monoclinic MgCd$_2$SSe$_2$ (Cm) by PBEsol -> hole mass (harmonic mean over directions) 0.323 m_e, shear modulus (Hill average) 15.94 GPa, Young's modulus (Hill average) 43.47 GPa, Poisson's ratio (Hill average) 0.364, longitudinal speed of sound in a polycrystal 4.008 km/s
SrPd4O8 (R-3m) by PBEsol -> density of states within about 0.4 eV of the Fermi level 0.798 states/eV per atom
tetragonal Mg$_2$HgS$_2$Te (I$\bar{4}$m2) by PBEsol -> mean electron mass 0.16 electron masses
orthorhombic PuGa (Cmmm) by LDA -> volume 18.6 Å³ per atom
orthorhombic Ti$_2$TaAl$_3$ (Cmmm) by r2SCAN -> lattice constant a 3.988 Å, lattice constant b 11.93 Å, lattice constant c 4.077 Å, density 6.123 g/cm³, mean distance to the nearest neighbour 2.809 Å
monoclinic C$_{34}$H$_{16}$ (P2$_1$/c), biaxially strained by -2.25% in the (001) plane, cell otherwise fixed by HSE06+D3 -> calculated smallest direct gap 2.034 eV, hole mass (harmonic mean over directions) 2.570 m_e
orthorhombic Cl (Cmce), +2.25% axial strain in the [100] direction by HSE06+D3 -> calculated smallest direct gap 4.343 eV, energy relative to the unstrained cell 0.164 meV/atom, uniaxial stress, positive in tension 0.135 GPa
monoclinic ordered Sn$_{0.5}$Ge$_{0.5}$S$_{0.5}$Se$_{0.5}$ (P2$_1$/m) by r2SCAN+rVV10 -> calculated smallest direct gap 1.152 eV
tetragonal FeAlSn (I4mm) by WC -> net moment 0.33 μB per atom
tetragonal Cs$_3$CrO$_8$ (I$\bar{4}$2m) by vdW-DF2 -> energy of formation -1.42 eV per atom
PbZn2O3 (Immm) by HSEsol -> calculated smallest direct gap 2.808 eV, hole mass (harmonic mean over directions) 0.676 m_e, shear modulus (Hill average) 54.16 GPa, Young's modulus (Hill average) 144.8 GPa, Poisson's ratio (Hill average) 0.337, longitudinal speed of sound in a polycrystal 5.024 km/s
tetragonal MgCu$_2$I$_4$ (I$\bar{4}$2m) by HSE06 -> bulk modulus 18 GPa
monoclinic FePd$_4$Co$_4$ (C2/m) by r2SCAN -> volume 13.0 Å³ per atom
uzonite (As$_4$S$_5$) by HSE06+D3 -> volume 27.0 Å³ per atom [experiment: volume 25.16 Å³/atom (diffraction)]
monoclinic ordered KAl$_{0.5}$Ga$_{0.5}$S$_2$ (C2) by LDA -> volume 27.7 Å³ per atom
rhombohedral KTlPb$_2$Br$_6$ (R3) by SCAN (remark: doubtful: it includes the strain energy of another functional's geometry) -> energy of formation -1.28 eV per atom